DFT results

When ZrSn2Se6 [C2/m] is calculated with rVV10, the formation energy per atom is -0.60 eV atom⁻¹.
In experiments on unstrained InCa2SbO6 (P21/c), the band gap is 4.5 eV (powder, diffuse reflectance). When InCa2SbO6 [C2/m] ((100) in-plane biaxial strain of +0.8%) is calculated with RS-DDH, the calculated E_gap is 4.59 eV.
We ran HSE on Ni3Al [I4/mmm] and found that its frequency of the lowest Γ-point optical mode (negative values denote imaginary frequencies) is 189.3 cm⁻¹.
We ran r2SCAN+D3(BJ) on GaInCu2MgS5 [Cm] and found that its formation energy per atom is -0.90 eV atom⁻¹.
We ran MACE-MPA-0 (machine-learned potential) on SnCd4Te5 [I4/mmm] and found that its cell volume per atom is 29.6 Å3/atom.
Experiment gives unstrained WS2 (3R, R3m) an optical gap of 2.07 eV. When rhombohedral WS2 (+2.4% shear deformation between [11-20] and [1-100]) is calculated with mTASK, the calculated E_gap is 1.64 eV.
We ran GGA-PBEsol on Cu2As [Fm-3m] and found that its mean density of states in a window of roughly ±0.2 eV centred on EF is 0.381 states/eV per atom, its mean Fermi velocity ⟨vF⟩ is 8.176 10⁵ m/s, its directionally averaged bare plasma frequency is 6.835 eV and its direction-averaged resistivity scaling figure of merit (ρ0λ) is 8.923 10⁻¹⁶ Ω m².
When SiSn [P63mc] ((0001) in-plane biaxial strain of -1%) is calculated with LDA, the cell volume per atom is 25.4 Å3/atom.
We ran AM05 on GaRhSr [P4/nmm] ((001) in-plane biaxial strain of -1.5%) and found that its cell volume per atom is 23.2 Å3/atom.
We ran GGA-PBEsol on V5Ir [Cmmm] and found that its formation energy per atom is -0.36 eV atom⁻¹.
When WTaAl2 [Cmmm] is calculated with r²SCAN, the density is 10.95 g/cc, the mean nearest-neighbour distance is 2.763 Å, the lattice constant a is 5.528 Å, the cell length b is 8.318 Å, the c is 2.763 Å and the mean bond length between the W site and its 12 nearest neighbours is 2.823 Å.
When thortveitite (Sc2Si2O7) [C2/m] is calculated with HSE, the calculated E_gap is 6.39 eV.
We ran r²SCAN on AuGeTaO5 [C2/c] (on the lattice of AgGeTaO5) (remark: without LO-TO splitting) and found that its highest phonon wavenumber at q = 0 (without LO–TO splitting) is 931 cm⁻¹.
We ran GGA-PBEsol on Mg4InGaBi2N8 [Pm] and found that its shear sound speed (polycrystalline) is 3.060 km/s and its elastic Debye temperature θD is 421.6 K.
We ran GGA-PBEsol on La2Na2SSe3 [P3m1] and found that its formation energy per atom is -1.73 eV atom⁻¹.
We ran DD-PBE0 on RbCu3TeSe [P3m1] and found that its calculated lowest direct band-gap energy E_dir is 2.947 eV.
When InSb [Cmcm] ((010) in-plane biaxial strain of +3.6%) is calculated with LDA, the mean density of states in a window of roughly ±0.4 eV centred on EF is 0.457 states/eV per atom.
We ran GGA-PBEsol on PdPtZr2Ge2 [P-6m2] and found that its bulk resistivity × MFP, c direction is 4.255 10⁻¹⁶ Ω m².
We ran GGA-PBEsol on Ru4TiY3 [P4/mmm] and found that its frequency of the lowest Γ-point optical mode (negative values denote imaginary frequencies) is 51.17 cm⁻¹, its e-ph resistivity at 300 K (I ∥ ab) is 8.539 μΩ cm, its c-axis electron-phonon resistivity at 300 K is 13.82 μΩ cm, its total EPC strength λ is 0.273 and its electron mean free path (EMFP) at 300 K is 11.31 nm.
We ran r2SCAN+rVV10 on Sc5SbAs4 [Immm] and found that its cell volume per atom is 21.3 Å3/atom.
We ran HSE on ZrTi2C3 [Immm] and found that its mean density of states in a window of roughly ±0.2 eV centred on EF is 0.103 states/eV per atom.
We ran r²SCAN on Ba2GeS4 [Ama2] (fixed Ba2SiS4 cell) and found that its static dielectric constant ε0 is 10.7.
When AlZnSrBa [R3m] is calculated with GGA-PBEsol, the elastic Debye temperature θD is 154.2 K.
We ran r²SCAN on Na2TlNbO4 [I-42m] and found that its relative permittivity εr (electronic contribution, averaged over directions) is 3.628, its mean long-wavelength refractive index is 1.905 and its birefringence n∥ − n⊥ relative to the optic axis is -0.016.
When ZnSrBaO2Br2 [Cm] is calculated with GGA-PBEsol, the formation energy per atom is -2.25 eV atom⁻¹.
We ran mTASK on Al3ZnLa3Si2 [P-62m] and found that its mean density of states in a window of roughly ±0.2 eV centred on EF is 0.297 states/eV per atom.
We ran HISS+SOC on ZnGa6SiN8 [P-42m] and found that its calculated lowest direct band-gap energy E_dir is 3.898 eV.
We ran PET-OMAD-S (machine-learned potential) on Al4In2P3Sb3 [P3m1] and found that its formation energy per atom is -0.21 eV atom⁻¹.
When Zn2CdHgSe4 [Pmm2] is calculated with PET-OMat-S (machine-learned potential), the bulk modulus K is 49 GPa.
We ran r²SCAN on SnHgLi2SeTe3 [Cm] and found that its directional harmonic mean hole mass ⟨1/mh*⟩⁻¹ is 0.351 mₑ, its arithmetic mean of the Voigt and Reuss shear moduli is 11.97 GPa, its E_VRH is 31.49 GPa, its ν (Hill average) is 0.316 and its longitudinal sound velocity vl (polycrystalline) is 2.899 km/s.
When Ti3S5Se [R3] (fixed Hf3S5Se cell) is calculated with HSE06+D3(BJ), the calculated E_gap is 0.88 eV.
We ran r²SCAN on Bi2PtPdSr2 [Pc] and found that its density is 8.629 g/cc, its mean nearest-neighbour distance is 2.945 Å, its lattice constant a is 6.464 Å, its cell length b is 6.466 Å, its c is 8.851 Å and its conventional-cell β is 111.4 degrees.